According to MEAM (force field), Fe3Co (space group Cmmm) (+3% uniaxial strain along [010], other dimensions held) has an energy relative to the unstrained cell of 9.770 meV/atom and a uniaxial stress, positive in tension of 8.717 GPa.

According to DFT (PBE), spinel cobalt orthotitanate (space group Fd-3m) has a density of states within about 0.4 eV of the Fermi level of 0.659 states/eV per atom, a spin polarisation near the Fermi level of -93.31 % and a largest spin moment on one atom of 2.567 μB. In the lab, Co2TiO4 (alloy, Fd-3m) shows an ordered moment of 2.11 μB (for Co, 1.6 K, neutron powder diffraction).

At the DFT (PBEsol) level, marcasite-type RuAs2 (space group Pnnm) shows an electron effective mass of 0.73 electron masses.

At the DFT (PBE) level, NiFe (space group Pm-3m) shows a volume of 11.7 Å³ per atom. As measured, NiFe (P4/mmm) has a volume of 11.49 Å³/atom (diffraction).

At the r²SCAN+D3(BJ)-ATM level, InAl3N4 (space group P3m1) shows a hole mass (harmonic mean over directions) of 0.762 m_e.

At the DFT (PBE) level, YFe2B2 (space group I4/mmm) shows a lattice constant a of 3.607 Å, a lattice constant c of 9.431 Å, a density of 6.014 g/cm³, a mean distance to the nearest neighbour of 2.190 Å, a shortest distance from Fe to its first shell of neighbours of 1.999 Å and a longest distance from Fe to its first shell of neighbours of 1.999 Å. In the lab, it shows a = 3.546, c = 9.555 Å.

At the DFT-LDA level, Pt5ZnSi (space group P4/mmm) shows a formation energy of -0.47 eV per atom.

At the r2SCAN meta-GGA level, Ti2Ni2GeSi (space group Pmn21) (remark: doubtful: the average over energy may be far from the value at the Fermi level itself, and can even change the other way) shows a density of states within about 0.4 eV of the Fermi level of 0.449 states/eV per atom.

At the HSE06@PBE level, Li2TaNbO6 (space group R3) (at 6 GPa) shows a computed smallest direct gap of 5.656 eV.

At the SevenNet-0 (machine-learned potential) level, PbSi5C3Ge3 (space group Cm) shows a volume of 16.2 Å³ per atom.

According to DFT (PBEsol), Ni2GeSi (space group Pmc21) (-2.4% biaxial strain in the (001) plane) has a density of states within about 0.2 eV of the Fermi level of 0.265 states/eV per atom, an energy relative to the unstrained cell of 9.011 meV/atom and a mean in-plane stress, positive in tension of -4.631 GPa.

According to SevenNet-l3i5 (machine-learned potential), InBTeF4 (space group F-43m) has a volume of 18.2 Å³ per atom.

According to DFT (PBE), wurtzite indium phosphide (remark: without LO-TO splitting) has a highest zone-center phonon of 314 cm⁻¹. As measured, InP (zincblende, F-43m) has a highest zone-centre phonon of 308.2 cm⁻¹ (4.2 K, quoted from earlier work).

According to PBE+D3(BJ), Hf2ZrS5Te (space group P3m1) (+2.4% biaxial strain in the (0001) plane) has an energy relative to the unstrained cell of 9.904 meV/atom and a mean in-plane stress, positive in tension of 2.931 GPa.

At the r2SCAN meta-GGA level, Ag3In3Au2 (space group Pmm2) (at 4 GPa) shows a density of states within about 0.2 eV of the Fermi level of 0.223 states/eV per atom.

At the GW (G0W0@PBE) level, dolomite-type BaB2SnO6 (on the lattice of BaB2TiO6) shows a computed band gap of 6.75 eV.

At the DFT (PBE) level, MgCdSn2O6 (space group R3) (+1.8% shear strain between [11-20] and [0001]) shows an electron effective mass of 0.22 electron masses.

According to rev-vdW-DF2, NiPSe3 (nickel phosphorus triselenide) (space group C2/m) has a density of 5.138 g/cm³, a mean distance to the nearest neighbour of 2.292 Å, a lattice constant a of 6.137 Å, a lattice constant b of 10.64 Å, a lattice constant c of 6.756 Å and a β of the conventional cell of 107.0 °. As measured, it has a = 6.14 Å (on the paper's own axes).

At the r2SCAN meta-GGA level, Na3As (sodium arsenide) (space group Fm-3m) (-1.5% uniaxial strain along [110]) shows a lowest optical phonon at the zone centre (negative if imaginary) of 94.36 cm⁻¹.

According to DFT-LDA, rock salt silver chloride (space group Fm-3m) (+1% biaxial strain in the (001) plane) has a volume of 19.4 Å³ per atom. Experiment gives unstrained AgCl (Fm-3m) a volume of 21.33 Å³/atom (diffraction).

According to Stillinger-Weber (force field), Hg5S2Se2Te (space group Imm2) has a shear modulus (Hill average) of 19.06 GPa, a Young's modulus (Hill average) of 51.25 GPa, a Poisson's ratio (Hill average) of 0.344, a longitudinal speed of sound in a polycrystal of 3.156 km/s, a transverse speed of sound in a polycrystal of 1.537 km/s and an elastic Debye temperature of 169.6 K.

At the PET-MAD-S 1.6+D3(BJ) (machine-learned potential) level, BiSb3Te6 (space group R3m) (+1.2% uniaxial strain along [1-100]) shows a volume of 33.5 Å³ per atom.

According to GFN1-xTB (tight binding), HfSi3C4 (space group Pm) (at 3 GPa) (remark: doubtful: it relaxed to a cell whose proportions differ from the given one's by over 8%) has a computed band gap of 0.00 eV.

According to optB88-vdW, Sr2SnTiO6 (space group I4/m) (remark: doubtful: it includes the strain energy of another functional's geometry) has a formation energy of -3.01 eV per atom.

At the PBEsol+SOC level, MnTe (space group P63/mmc) (+3.6% biaxial strain in the (0001) plane) (remark: doubtful) shows a density of states within about 0.2 eV of the Fermi level of 0.430 states/eV per atom.

According to DFT (PBEsol), lonsdaleite (carbon) (+2% biaxial strain in the (0001) plane, other dimensions held) (remark: without LO-TO splitting) has a highest zone-center phonon of 1267 cm⁻¹. As measured, unstrained C (diamond, Fd-3m) has a highest zone-centre phonon of 1332 cm⁻¹ (single crystal, T2g, Raman).

According to SevenNet-0 (machine-learned potential), MnVBi2 (space group P-3m1) has an elastic constant C44 of 32.27 GPa, a Poisson's ratio (Hill average) of 0.337, a longitudinal speed of sound in a polycrystal of 2.961 km/s, a transverse speed of sound in a polycrystal of 1.467 km/s and an elastic Debye temperature of 172.3 K.

According to DFT (PBE), PtRuGeSi (space group P4mm) has a magnetic moment of 0.11 μB per atom.

According to DFT (PBE), ZrCl4 (zirconium tetrachloride) (space group P2/c) (remark: doubtful) has a hole mass (harmonic mean over directions) of 1.917 m_e.

According to DFT (PBEsol), a two-dimensional crystal of SbI3 (antimony triiodide) has an ionization energy of 6.10 eV.

According to DFT (PBE), Cr3GaB4 (space group Pmmm) (+3.6% biaxial strain in the (001) plane, other dimensions held) has a density of states within about 0.2 eV of the Fermi level of 0.620 states/eV per atom.

At the mBJ level, NaAlSi2O6 jadeite (-1.5% biaxial strain in the (001) plane) shows a computed band gap of 7.91 eV.